Computed values

1. calcium manganese aluminum fluoride CaMnAlF7 (space group P2/m, #10): DFT-PBEsol volume 14 Å³/atom
2. LiMg2InS4 (space group P2/m): DFT (r2SCAN) volume 18 Å³/atom
3. NaGaSnO4 (space group Pnma): DFT (r2SCAN) volume 11 Å³/atom
4. ordered Mg0.5Zn0.5S (space group P-4m2, #115): r²SCAN+rVV10 volume 21 Å³/atom
5. molybdic anhydride (space group P63, #173): r²SCAN+U volume 12 Å³/atom [expt.: MoO3 (Pnma): volume 12.69 Å³/atom (diffraction)]
6. Sr-Pd-Ag compound SrPd3Ag2 (space group P6/mmm, #191): DFT (r2SCAN) volume 20 Å³/atom
7. SnWO4 (space group Cmmm): r²SCAN+U volume 12 Å³/atom [expt.: SnWO4 (Pnna): volume 13.65 Å³/atom (diffraction)]
8. magnesium beryllium oxide MgBe2O3 (space group Pnma, #62): hybrid DFT (HSE06) volume 8 Å³/atom
9. dipotassium disilicate (space group Pbcn, #60): hybrid DFT (HSE06) volume 17 Å³/atom [expt.: K2Si2O5 (Cc): volume 15.15 Å³/atom (150 K, diffraction)]
10. BiSbSe3S (space group Cm, #8): r²SCAN+rVV10 volume 27 Å³/atom
11. BaCuZn12 (space group Fm-3c): DFT (r2SCAN) volume 16 Å³/atom
12. Li5Sc4TiIr4InSn5 (space group I-4, #82): DFT (r2SCAN) volume 17 Å³/atom
13. bismuth scandium telluride BiScTe3 (space group Pnma, #62): HSE06+D3 volume 31 Å³/atom
14. PbHfF6 (space group Cmme): DFT (r2SCAN) volume 14 Å³/atom
15. BaSr3Si2O8 (space group P-1): DFT (r2SCAN) volume 14 Å³/atom
16. chromium nickel nitride Cr3Ni2N (space group P4132, #213): DFT (r2SCAN) volume 11 Å³/atom
17. Y-Zr-Pd compound YZrPd6 (space group P63/mmc, #194): DFT (r2SCAN) volume 17 Å³/atom
18. LiAgV2Te3 (space group P63mc): DFT (r2SCAN) volume 23 Å³/atom
19. sodium indium sulfide NaIn2S3 (space group Immm, #71): r²SCAN+rVV10 volume 21 Å³/atom
20. Ge2Te3 (space group R-3, #148): r²SCAN+rVV10 volume 34 Å³/atom
21. HgGaAlGeAs4 (space group P222, #16): DFT (r2SCAN) volume 24 Å³/atom
22. BaGe2Se5 (space group Fd-3m, #227): r²SCAN+rVV10 volume 30 Å³/atom
23. tellurium(IV) oxide (space group I41md, #109): hybrid DFT (HSE06) volume 18 Å³/atom [expt.: TeO2 (P41212): volume 14.66 Å³/atom (diffraction)]
24. dysprosium dititanate (space group P21, #4): DFT (r2SCAN) volume 12 Å³/atom